Simulation summary

Formula	Space group	Case	Method	Remark	Formation energy per atom [eV atom⁻¹]	measured
VSe	Cmcm	-	RPBE	-	-0.66	-
Au4SnSiSb4	Amm2	-	MACE-MPA-0 (machine-learned potential)	doubtful: it relaxed to a cell whose proportions differ from the given one's by over 8%	0.08	-
Hf₂Ni	I4/mcm, tetragonal	-	TPSS	doubtful: it includes the strain energy of another functional's geometry	-0.34	-
Li₂BiNbO₆	R3̄, rhombohedral	-	PBEsol	-	-1.90	-
Cd2SSe	Pm	-	PBE	-	-0.64	-
TiVSi2	Immm	-	PBEsol	-	-0.50	-
InGa₃Te₄	P3m1, trigonal	-	PBEsol+D3(BJ)	doubtful: it includes the strain energy of another functional's geometry	-0.23	-
HfZr₂SnSe₈	I4̄, tetragonal	-	PBE	doubtful: it includes the strain energy of another functional's geometry	-0.89	-
Ba₂TiPbO₆	P4/mmm, tetragonal	-	LDA	doubtful: it includes the strain energy of another functional's geometry	-2.73	-
PtRu₃Ge₂Si₂	Amm2, orthorhombic	-	r²SCAN+rVV10	doubtful: it includes the strain energy of another functional's geometry	-0.29	-
NaLaHf₂O₆	Pmm2, orthorhombic	-	PBEsol	-	-3.36	-
Sr₂CdTeS₆	I4/m, tetragonal	-	PET-OMat-S (machine-learned potential)	-	-0.77	-
A15 Ta₃Sn	-	-	r2SCAN	doubtful: it includes the strain energy of another functional's geometry	-0.08	-
M'-yttrium orthotantalate	-	initialized in the P2/c phase	PBEsol	-	-3.34	formation enthalpy = -2067 kJ/mol (M' monoclinic, powder, 298 K, oxide melt solution calorimetry with literature oxide enthalpies)
Co3Pt3Fe2	R3m	-	MACE-MPA-0 (machine-learned potential)	-	0.02	-
Sn6S5Se	P-3m1	-	PBEsol	-	-0.47	-
Pt₈Ge₃Si₅	Cm, monoclinic	-	PBEsol	-	-0.64	-
KLaCo₂O₆	P4/mmm, tetragonal	-	PBEsol	-	-1.72	-
Rb₄TiPtF₁₂	P3̄m1, trigonal	-	PET-MAD-S 1.6+D3(BJ) (machine-learned potential)	-	-3.01	-
Mn2P2S3Se3	R3	-	vdW-DF-cx	doubtful: it includes the strain energy of another functional's geometry	-0.35	-
Rb₂LiBiCl₆	P4/mmm, tetragonal	-	revPBE	doubtful: it includes the strain energy of another functional's geometry	-1.47	-
PtNiAlAs	Pmn2₁, orthorhombic	-	PBE	-	-0.50	-
wurtzite BP	P63mc	-	r2SCAN	-	-0.48	BP (cubic, F-43m): formation enthalpy = -27.6 kcal/mol (298 K)
Sn₂Zn₂Se₃Te	P4/mmm, tetragonal	-	PBEsol	-	-0.30	-